| crystal | space group | case | theory | remark | result | measured |
|---|---|---|---|---|---|---|
| Pt10RhIr | #139 | under an applied pressure of 3 GPa | r2SCAN | - | lowest zone-center optical phonon frequency (negative if imaginary) 50.06 1/cm | - |
| RbScZnBrCl5 | P1 | - | HSE06 | - | maximum zone-centre vibrational frequency of the computational cell 317.2 1/cm; mixing energy relative to RbScZnBr6 and RbScZnCl6 in the P312 structure 0.060 meV/atom | - |
| InSbS4 | #10 | ε_[010] = -0.5%, uniaxial | optPBE-vdW | without LO-TO splitting | maximum zone-center phonon frequency (no LO-TO splitting) 323 1/cm | - |
| Ge7Si | Cm | +2.25% shear strain between [100] and [010] | GFN1-xTB (tight binding) | - | E_strain 1.147 meV/atom; σ_shear 0.678 GPa | - |
| trirutile Ta2ZnO6 | - | ε_[001] = +1.5%, uniaxial | PBEsol | without LO-TO splitting | maximum zone-center phonon frequency (no LO-TO splitting) 874 1/cm | - |
| TiN | - | (001) in-plane biaxial strain of +1% | r²SCAN+D3(BJ) | - | V/N 9.5 Å^3/atom | unstrained TiN (Fm-3m): volume 9.49 Å³/atom (diffraction) |
| Mo3Nb3N4 | #99 | - | MS0 | - | mean density of states in a window of roughly ±0.2 eV centred on EF 0.359 states/eV per atom | - |
| SrSi2 | #166 | - | PBEsol | - | lowest zone-center optical phonon frequency (negative if imaginary) 93.58 1/cm; phonon-limited in-plane resistivity ρab at 300 K 24.04 uOhm cm; phonon-limited electrical resistivity ρc at 300 K 32.95 uOhm cm; e-ph coupling constant 0.205; average distance an electron travels between collisions at 300 K 16.09 nm | - |
| Zn2CdSe3 | #44 | - | r2SCAN | - | V/N 24.6 Å^3/atom | - |
| VGeS4 | I41md | - | MACE-MPA-0 (machine-learned potential) | doubtful: the cell and its end members may not have kept one structure | mixing energy relative to VS2 and GeS2 in the P42/mnm structure -6.159 meV/atom | - |
| PtSe2Br6 | P-1 | - | HSE06+D3(BJ) | - | formation enthalpy -0.40 eV/atom | - |
| SrOs2O6 | P-31m | - | RPA@r²SCAN | - | formation enthalpy -1.49 eV/atom | - |
| CaTeF6 | Fm-3m | - | HSE06 | - | calculated minimum direct energy gap 5.765 eV | - |
| Bi2Te3S | P1 | - | PBEsol | doubtful: the cell and its end members may not have kept one structure | mixing energy relative to BiS2 and BiTe2 in the P-1 structure 20.34 meV/atom | - |
| MnNaSb | #129 | ε_[100] = -1%, uniaxial | r2SCAN | - | V/N 26.2 Å^3/atom | - |
| SnSiS4 | #82 | - | r2SCAN | - | direction-averaged lattice contribution to the thermal conductivity at 300 K 5.309 W/m-K; κ_lat ⊥ c at 300 K 4.611 W/m-K; κL along the c axis at 300 K 6.705 W/m-K; κl,avg (300 K, no isotope scattering) 5.414 W/m-K | - |